DFT results

Sn4Mg4Te3Se5 (#35) was studied in HSE06, where its theoretical lowest direct bandgap equals 1.358 eV.
ordered Cs0.5Rb0.5H (#123) (under biaxial strain of +2.4% in the (110) plane) was studied in PBEsol+D3(BJ), where its theoretical lowest direct bandgap equals 2.698 eV.
Within OFR2, Ga5AlP2Sb4 (#5) (under biaxial strain of -0.8% in the (001) plane) is found to have a theoretical lowest direct bandgap of 0.711 eV.
Within DD-r2SCANH+SOC, C8H4Cl2O2 (#15) is found to have a theoretical lowest direct bandgap of 6.730 eV.
Within HSE06, ordered PbSe0.8Te0.2 (#160) is found to have a theoretical lowest direct bandgap of 1.693 eV.
La2Bi2O4I3Br (#107) was studied in evGW0@PBEsol, where its theoretical lowest direct bandgap equals 3.377 eV.
ordered Sn0.2Ge0.8Te (#8) (+2% [100] uniaxial strain) was studied in PBEsol, where its theoretical lowest direct bandgap equals 0.371 eV.
C2N2S (#64) was studied in LDA, where its theoretical lowest direct bandgap equals 3.220 eV.
CdZn4S2Se3 (#160) (under biaxial strain of -2.4% in the (0001) plane) was studied in optPBE-vdW, where its theoretical lowest direct bandgap equals 1.173 eV.
RbIF (#139) was studied in r2SCAN+rVV10, where its theoretical lowest direct bandgap equals 1.820 eV.
PtZr3S6Se2 (#166) (-0.8% [0001] uniaxial strain) was studied in r2SCAN50, where its theoretical lowest direct bandgap equals 3.404 eV.
Within PBE0@PBE, YTaO4 (#115) is found to have a theoretical lowest direct bandgap of 5.411 eV. As measured, YTaO4 (C2/c) has an optical gap of 5.0 eV (single crystal, absorption edge from Tauc plots of polarized transmittance).
Within OFR2, ordered Ge0.75Si0.25 (#44) is found to have a theoretical lowest direct bandgap of 0.312 eV.
Within r2SCAN50, Cu2C2N2TeSe (#156) is found to have a theoretical lowest direct bandgap of 4.740 eV and a median energy of optical excitations of 9.059 eV.
Within TASK, C2Cl4N3P (#63) is found to have a theoretical lowest direct bandgap of 4.597 eV.
Within HSE06+D3, HgGaCl4 (#2) (external pressure of 2 GPa) is found to have a theoretical lowest direct bandgap of 3.980 eV.
SbO2IF8 (P21/c) (at 8 GPa) was studied in r2SCAN+D3(BJ)-ATM, where its theoretical lowest direct bandgap equals 3.409 eV.
Within r2SCAN+SOC, tetragonal PbTiO3 (+0.75% shear deformation between [110] and [001]) is found to have a theoretical lowest direct bandgap of 3.151 eV.
Within HSE06, Ge2Bi2S5 (P-3m1) (+2.4% biaxial strain in the (0001) plane) is found to have a theoretical lowest direct bandgap of 1.048 eV and a median energy of optical excitations of 3.226 eV.
C52H46O4 (#2) (external pressure of 2 GPa) was studied in M06-2X, where its theoretical lowest direct bandgap equals 4.893 eV.
Within r2SCAN, Rb2HfCl4Br2 (#12) (lattice fixed to that of Cs2HfCl4Br2) is found to have a theoretical lowest direct bandgap of 4.210 eV.
Within GW (G0W0 from r2SCAN), C4H4TlI3N2 (P-1) (+0.75% uniaxial strain along [010]) is found to have a theoretical lowest direct bandgap of 4.014 eV.
Ba2GaNbO6 (Fm-3m) was studied in DD-r2SCANH, where its theoretical lowest direct bandgap equals 5.555 eV.
stishovite (SiO2) was studied in DD-PBE0, where its theoretical lowest direct bandgap equals 9.225 eV. As measured, it has an optical gap of 8.75 eV (single crystal, 290 K, optical absorption threshold).
Within evGW0@r2SCAN, CuInSi2O6 (R3) (+1% biaxial strain in the (0001) plane) is found to have a theoretical lowest direct bandgap of 2.728 eV.
Within HSE12, Ag2ZnSiSe2Te2 (#5) is found to have a theoretical lowest direct bandgap of 1.508 eV.
Within HISS, C14H24Sn2 (#12) is found to have a theoretical lowest direct bandgap of 6.162 eV and a harmonic mean of the directional hole effective masses of 2.663 mₑ.
ZnTe (#181) was studied in M05, where its theoretical lowest direct bandgap equals 1.929 eV. Measurements on ZnTe (zinc blende, F-43m) find a band gap of 2.25 eV.
Within HSE12s, Ca2CdSb2 (#36) is found to have a theoretical lowest direct bandgap of 1.137 eV.
Ca4TeSF4 (#65) (-1.2% [010] uniaxial strain) was studied in B3PW91, where its theoretical lowest direct bandgap equals 4.056 eV and its median energy of optical excitations equals 7.305 eV.
CH4N2S (#14) was studied in HISS, where its theoretical lowest direct bandgap equals 6.148 eV and its harmonic mean of the directional hole effective masses equals 2.800 mₑ.
CuAg3Cd2Ge2S4Se4 (C2) was studied in SCAN0, where its theoretical lowest direct bandgap equals 1.976 eV.